First-principles data

crystal  space group  case  theory  remark  result  experiment
1T-ZrSe2  P-3m1  -  r2SCAN+rVV10  -  ΔHf -1.57 eV per atom  -
SrZn2P2 (strontium zinc phosphide)  P-3m1, no. 164  -  HSE06  -  calculated smallest valence-to-conduction band separation at the same k-point 1.74 eV; calculated band gap with SOC 1.48 eV; calculated density 4.49 g/cm³; energy above the convex hull of competing phases -103 meV per atom  smallest direct gap 1.89 eV (powder, diffuse reflectance), band gap 1.7 eV (powder, diffuse reflectance)
Mg2GaPN4  Pc, no. 7  -  r2SCAN  -  calculated density 3.87 g/cm³; energy above the convex hull of competing phases -4 meV per atom; E_coh 4.61 eV per atom  -
Zr2SeS2  C2/m, no. 12  -  r2SCAN+rVV10  -  Wulff shape elongation 1.01; flatness of the Wulff construction 1.169; area fraction of the dominant facet family in the Wulff shape 50 %; area-weighted mean surface energy from the Wulff construction 0.74 J/m^2; formation energy E_f of 5 nm NPs -1.649 eV per atom; equilibrium crystal shape (ECS) sphericity Ψ 0.87  -
W3Si4 (tungsten silicide)  I4/mmm, no. 139  -  r2SCAN  -  average vacancy-set energy 2.63 eV  -
V3AsN  Cmcm  -  r2SCANh  -  calculated VBM–CBM gap 0.00 eV  band gap 0 eV (filled Re3B type, a metal, no gap)
K3AuTe (potassium gold telluride)  Cmcm, no. 63  -  r2SCAN  -  ΔHf -0.83 eV per atom  -
CaLa8Hf15Ir16  P-4m2  -  r2SCAN  -  calculated VBM–CBM gap 0.00 eV  -
BaZn2Si2O7 (110)  Cmcm, no. 63  -  HSE06, as a correction to r2SCAN  about 1.3 eV less on a face of like energy  EA (HSE06) 2.68 eV; ionization energy I from DFT-HSE06 7.95 eV  -
Bi2MgTe4 (bismuth magnesium telluride)  R-3m, no. 166  -  HSE06  -  calculated smallest valence-to-conduction band separation at the same k-point 0.98 eV  -
cubic BaSnO3  -  neutral Sn vacancy  r2SCAN  -  vacancy-induced change in total magnetic moment 0.00 μ_B  -
ZnC4H2O4·2H2O  P21/c, no. 14  -  r2SCAN+rVV10  -  exfoliation energy 39.64 meV/Å^2  -
Cd2FeI6 (cadmium iron iodide)  P-31m, no. 162  -  r2SCAN+rVV10  -  shear modulus μ 9 GPa; modulus of elasticity 24 GPa  -
Sc2V4O9 (scandium vanadium oxide)  P-3c1, no. 165  -  r2SCAN  -  ΔHf -3.01 eV per atom  -
Sc2RuSi2 (scandium ruthenium silicide)  C2/m, no. 12  -  r2SCAN, harmonic  -  lowest zone-centre optical mode frequency calculated with r2SCAN (negative if imaginary) 122 cm^-1; highest zone-centre mode frequency from r²SCAN, neglecting LO–TO splitting 421 cm^-1; r2SCAN frequency of the softest cell-doubling mode (imaginary shown as negative) 60 cm^-1; largest imaginary phonon frequency (r2SCAN, given as negative, 0 if none) 0 cm^-1; r²SCAN maximum phonon frequency ω_max 439 cm^-1; first moment of the normalized r2SCAN phonon density of states 240 cm^-1  -
Pt2Ge3  Pnma  (201) surface  r2SCAN  -  surface energy per unit area 1.15 J/m^2  -
Sc2Cu17 intermetallic  P63/mmc, no. 194  -  r2SCAN  -  shear modulus μ 48 GPa; modulus of elasticity 129 GPa  -
Sc3Zr4N8  P-1  (1-11) surface  r2SCAN  -  vacuum work function 2.71 eV  -
Ti2CN (10-14)  R-3m, no. 166  slab: large  r2SCAN  -  energy of sulfur adsorption with the regularized-restored SCAN (r²SCAN) functional -0.93 eV  -
chalcopyrite-type AgFeS2  -  gap: own, wavelength: 589, thickness: 500  r2SCAN with independent particles and r2SCAN's gap, at long wavelengths  -  n(0) (IPA) 3.46; static birefringence Δn (IPA) 0.018  -
NaTl-type LiCd  Fd-3m  (111) surface  r2SCAN  -  vacuum work function 3.04 eV  -
Th5Pb3 intermetallic  P63/mcm, no. 193  (0001) facet  r2SCAN  -  vacuum work function 3.02 eV  -
RbVO3 (rubidium vanadium oxide)  Pbcm, no. 57  (120) facet  r2SCAN  -  surface energy per unit area 0.25 J/m^2  -
wurtzite CdTe  -  -  r2SCAN  -  r2SCAN electronic dielectric constant 7.28  CdTe (F-43m): electronic permittivity 7.13
LaV3O9  C2221  -  HSEsol  -  calculated smallest valence-to-conduction band separation at the same k-point 4.33 eV; calculated density 3.50 g/cm³; energy above the convex hull of competing phases 32 meV per atom  -
Mg2Al2Se4S  P-3m1  -  the RPA on parting layers (on PBEsol's orbitals, with r2SCAN+rVV10's spacing and relaxation)  -  RPA interlayer binding energy 10.2 meV/Å^2  -
1T-SiTe2  P-3m1  (0001) surface  r2SCAN  -  energy of hydrogen adsorption with the regularized-restored SCAN (r²SCAN) functional 0.60 eV  -
Li6Zr2O7  C2/c  -  HSE06  -  calculated smallest valence-to-conduction band separation at the same k-point 5.74 eV  -
K2Zn5As4 (potassium zinc arsenide)  Cmcm, no. 63  -  r2SCAN+rVV10  -  magnetization M 0.00 μ_B/atom  -
α-Fe2O3  R-3c  (01-12) surface  r2SCAN+U  -  IP 6.10 eV  Fe2O3 (hematite (alpha, corundum type), R-3c): ionisation energy 6.6 eV (film, photoelectron spectroscopy)
Mg2CuZn  Cmcm  -  r2SCAN  -  calculated density 4.46 g/cm³; energy above the convex hull of competing phases 23 meV per atom; E_coh 2.33 eV per atom; D(EF) 0.23 per eV per atom  -
Cu2HgSiSe4  I-42m, no. 121  -  r2SCAN+rVV10  -  Wulff shape elongation 1; flatness of the Wulff construction 1.27; area fraction of the dominant facet family in the Wulff shape 48 %; area-weighted mean surface energy from the Wulff construction 0.52 J/m^2; formation energy E_f of 5 nm NPs -0.250 eV per atom; equilibrium crystal shape (ECS) sphericity Ψ 0.93  -